Q: What does SevenNet-0 (machine-learned potential) give for trigonal GeGa2Sb2S7 (P3m1) (remark: doubtful: it includes the strain energy of another functional's geometry)?
A: The formation energy per atom is -0.29 eV per atom.

Task: estimate the PET-MAD-S 1.6 (machine-learned potential) result for trigonal SnC9Si6 (P3m1) (remark: without LO-TO splitting).
Answer: top zone-centre optical mode 1239 cm⁻¹

Task: estimate the WC result for an isolated sheet of Sn6MgZnO8.
Answer: harmonic mean of the directional hole effective masses 5.697 m_0

Q: What does SevenNet-l3i5 (machine-learned potential) give for hexagonal FePtSb (P-62m)?
A: The mean atomic volume is 16.7 Å³/atom.

Q: What does DFT-PBEsol give for cubic TaCo2 (Fd-3m) ((111)-plane biaxial strain: +1%) (remark: doubtful)?
A: The mean in-plane stress σ∥ (positive = tensile) is 4.977 GPa.

Task: estimate the DFT (LDA) result for β-silicon nitride (relaxed from P63).
Answer: calculated direct gap Eg,dir 4.297 eV
Experimentally, Si3N4 (Fd-3m) has a band gap of 5.05 eV.

Q: What does DFT-PBEsol give for monoclinic TiHfS2Se2 (P2/m) (remark: doubtful)?
A: The average DOS within approximately ±0.2 eV of the Fermi level is 0.159 states/eV per atom.

Task: estimate the PET-OMat-S (machine-learned potential) result for Ni3Sn2Bi2 (Cm) (+3% uniaxial strain along [100]).
Answer: mean atomic volume 20.0 Å³/atom

Q: What does DFT-PBEsol give for hexagonal La5Pb3Br (P63/mcm)?
A: The formation energy per atom is -0.92 eV per atom.

Q: What does PET-MAD-S 1.6 (machine-learned potential) give for Cd2HgS2Se (P3m1)?
A: The lowest Γ-point phonon frequency excluding acoustic modes (imaginary reported as negative) is 19.18 cm⁻¹.

Task: estimate the DFT (LDA) result for WC-type niobium mononitride (P-6m2) (under uniaxial strain of +1% in the [0001] direction, other dimensions fixed).
Answer: lowest Γ-point phonon frequency excluding acoustic modes (imaginary reported as negative) 524.2 cm⁻¹

Task: estimate the DFT-PBE result for Si2CN4 (Aea2) (+1% biaxial strain in the (001) plane).
Answer: mean atomic volume 13.7 Å³/atom